| formula | symmetry | case | theory | result | experimental value |
|---|---|---|---|---|---|
| tetragonal intermetallic YCoGa5 | P4/mmm | Mn substitutional on Co (MnCo), 1 in 4 | DFT-PBE | electronic density of states near the Fermi level (within about 0.4 eV) 0.380 states/eV per atom; spin polarization near EF -8.81 %; net spin magnetisation per cell 1.12 Bohr magnetons; largest atomic spin magnetic moment 1.478 Bohr magnetons | - |
| Ge3N4 | I-43d | Sb substituting for Ge, 1 in 12 | DFT-PBEsol | unit-cell parameter a 6.893 Å; doped-site bond distance d_avg, averaged over the 4 nearest neighbours 2.074 Å; change in cell volume per atom 3.646 % | - |
| cubic intermetallic Co3NiAl4 | Im-3m | Mn substitutional on Ni (MnNi), 1 in 4 | DFT-PBE | unit-cell parameter a 5.730 Å; doped-site bond distance d_avg, averaged over the 8 nearest neighbours 2.459 Å; change in cell volume per atom -0.061 % | - |
| rhombohedral ordered Mg0.2Zn0.8S | R3m | - | PET-OMat-S (machine-learned potential) | incompressibility 66 GPa | - |
| trigonal Te (tellurium) | P3121 | (0001) slab, 4.0 Å film | DFT (r2SCAN) | surface energy γ 0.39 J/m2 | - |
| hexagonal sodium beryllium arsenide (NaBeAs) | P63/mmc | - | DFT (r2SCAN) | unit-cell parameter a 3.821 Å; c-axis lattice parameter 8.900 Å; mass per unit volume 3.155 g/cm³; average nearest-neighbour interatomic distance 2.515 Å; minimum nearest-neighbour distance 2.206 Å | a = 3.82, c = 8.948 Å (diffraction), density = 3.16 g/cm³ (Ni2In type, directly measured density) |
| orthorhombic platinum gold germanide (PtAuGe8) | C222 | - | PET-OMat-S (machine-learned potential) | GH 24.83 GPa; E_Hill 66.90 GPa; highest Γ-point phonon frequency of the simulation cell 189.9 cm^-1 | - |
| rhombohedral In2CTe(11-20) surface | R3m | 3.9 Å film | DFT-PBEsol | electron affinity χ 3.94 eV | - |
| tetragonal calcium gallium nitride (CaGaN) | P4/nmm | O substitutional on N (ON), 1 in 8 | SevenNet-l3i5 (machine-learned potential) | substitutional energy -3.11 eV | - |
| rhombohedral scandium aluminum nitride (ScAl5N6) | R3 | neutral missing N atom (VN) (site 1 of 4), 24-atom cell | DFT (LDA) | average nearest-neighbor outward relaxation at the defect site -0.029 Å; largest host-atom relaxation distance 0.090 Å | - |
| intermetallic CoPt2Ni3 | - | (100) slab, about 13 Å thick (on the ordered crystal's own axes), with Ru for the outermost Pt | DFT-PBE | work function Φ 5.03 eV | - |
| rhombohedral YLaGeI2 | R3m | two-dimensional structure, 1 layer | SevenNet-0+D3(BJ) (machine-learned potential) | energy of cleavage 0.19 J/m2 | - |
| Os | P63/mmc | Ru substituting for Os, 1 in 36 | DFT-PBEsol | unit-cell parameter a 2.726 Å; c-axis lattice parameter 4.314 Å; doped-site bond distance d_avg, averaged over the 12 nearest neighbours 2.697 Å; change in cell volume per atom -0.111 % | - |
| ScGaN2 | P3m1 | - | DFT-PBE | calculated VBM–CBM gap 2.09 eV | - |
| orthorhombic Nb2Si3C5 | Imm2 | - | PET-MAD-S 1.6 (machine-learned potential) | volume per atom 11.8 Å^3/atom | - |
| monoclinic ordered CdAl2Se2.5S1.5 | Cm | - | DFT (LDA) | volume per atom 20.8 Å^3/atom | - |